DFT results

intermetallic CoFe(100) surface (space group Cmmm), thickness t = 4.2 Å by GGA-PBEsol → density of states within about 0.2 eV of the Fermi level 1.390 states/eV per atom, largest spin moment on one atom 2.915 μB
hexagonal close-packed Ni by GGA-PBE → density of states within about 0.2 eV of the Fermi level 2.075 states/eV per atom, mean Fermi velocity 2.056 10⁵ m/s, spin polarisation near the Fermi level -83.33 %, largest spin moment on one atom 0.604 μB [lab value: Ni (Fm-3m): ordered moment = 0.6 μB (for Ni, reduced to saturation at 0 K)]
HfZr2N3 (space group Immm), (010) surface, 4.5 Å film by GGA-PBEsol (remark: doubtful) → density of states within about 0.2 eV of the Fermi level 0.451 states/eV per atom
intermetallic IrPt(010) surface (space group Pmmn), thickness t = 7.7 Å by GGA-PBE → density of states within about 0.2 eV of the Fermi level 1.370 states/eV per atom
platinum nickel germanide PtNiGe (space group Pmmn), (100) face, thickness t = 9.8 Å by GGA-PBE → density of states within about 0.2 eV of the Fermi level 0.546 states/eV per atom
Ta (space group Im-3m), (111) surface, 6.6 Å film by GGA-PBEsol → density of states within about 0.2 eV of the Fermi level 1.150 states/eV per atom
TaW (space group Cmmm), (010) surface, 6.9 Å film by GGA-PBE → density of states within about 0.2 eV of the Fermi level 0.955 states/eV per atom
AuAg (space group R-3m), (11-20) surface, 8.8 Å film by GGA-PBEsol (remark: doubtful) → density of states within about 0.2 eV of the Fermi level 0.250 states/eV per atom
CoMn (space group R-3m), (10-10) surface, 4.9 Å film by GGA-PBEsol (remark: doubtful) → density of states within about 0.2 eV of the Fermi level 1.928 states/eV per atom
intermetallic NbMo, (100)-oriented film, ca. 8 Å thick by GGA-PBEsol → density of states within about 0.2 eV of the Fermi level 1.124 states/eV per atom
hcp Cd by GGA-PBE → density of states within about 0.2 eV of the Fermi level 0.220 states/eV per atom, mean Fermi velocity 14.26 10⁵ m/s
Mg3Au (space group P63/mmc), (0001) surface, 8.5 Å film by GGA-PBEsol → density of states within about 0.2 eV of the Fermi level 0.350 states/eV per atom
LaRhSi3 (space group I4mm), (100) surface, 8.5 Å film by optB88-vdW (remark: doubtful) → density of states within about 0.2 eV of the Fermi level 0.483 states/eV per atom
VWCN (space group R3m) by r²SCAN → density of states within about 0.2 eV of the Fermi level 0.438 states/eV per atom, mean Fermi velocity 4.536 10⁵ m/s
vanadium hafnium tantalum carbide V2HfTa2C5 (space group Immm) by GGA-PBE → density of states within about 0.2 eV of the Fermi level 0.364 states/eV per atom
FeNiB2 (space group Pmn21), (100) surface, 7.7 Å film by GGA-PBE (remark: doubtful) → density of states within about 0.2 eV of the Fermi level 0.450 states/eV per atom